When the Ca_{Pt} defect (4-fold site) in Pt2Si in P31m, #157 (sublattice concentration 1/18) is calculated with DFT-PBEsol, the substitution energy is 0.45 eV.
When a neutral Al vacancy (next to 6 Al and 5 Pt) in Pt4Cu2Al9 in P-1 (30-atom cell, from the pure elements) is calculated with vdW-DF-cx (remark: doubtful: it includes the strain energy of another functional's geometry), the formation energy is 2.34 eV.
When orthorhombic LaTiO3 in Pnma is calculated with vdW-DF-cx (remark: doubtful), the density of states within about 0.4 eV of the Fermi level is 0.501 states/eV per atom.
When CaV2O6 in C2/c is calculated with PET-OMAD-S+D3(BJ) (machine-learned potential) (remark: without LO-TO splitting), the highest zone-center phonon is 970 cm-1. Experiment gives CaV2O6 (C2/m) a highest zone-centre phonon of 958 cm⁻¹ (powder, Raman spectroscopy).
We ran r2SCAN+D3(BJ) on In2Ga6Se7S in Cm and found that its electron effective mass is 0.16 m_e.
When a (010) slab of Fe2P2O7 in C2/m, #12 (12.0 Å thick) is calculated with DFT-r2SCAN, the mean distance to the nearest neighbour is 1.621 Å, the distance between the film's outermost nuclei is 10.72 Å and the shortest distance between two atoms is 1.513 Å.
When a (010) slab of Ru6TiSi5 in Cmmm, #65 (12.4 Å thick) is calculated with DFT-HSE06, the work function is 4.90 eV.
We ran DFT-r2SCAN on the (001) surface of RbInPo in Cmcm (13.8 Å film) and found that its mean distance to the nearest neighbour is 3.291 Å, its distance between the film's outermost nuclei is 11.48 Å and its shortest distance between two atoms is 3.039 Å.
We ran DFT-HSE06 on SrAs in Immm and found that its calculated band gap is 0.41 eV.
When Sr2SbSnP in P2_1/m, #11 is calculated with DFT-HSE06, the shortest distance between two atoms is 2.600 Å.
We ran DFT-r2SCAN on Zr5Sn3Si in P63/mcm and found that its lattice constant a is 8.676 Å and its lattice constant c is 5.877 Å.
We ran DFT-r2SCAN on ZnPdYb in Pnma, #62 and found that its lattice constant a is 6.928 Å, its lattice constant b is 4.266 Å, its lattice constant c is 7.813 Å, its density is 9.919 g/cm³, its mean distance to the nearest neighbour is 2.716 Å and its shortest distance between two atoms is 2.597 Å.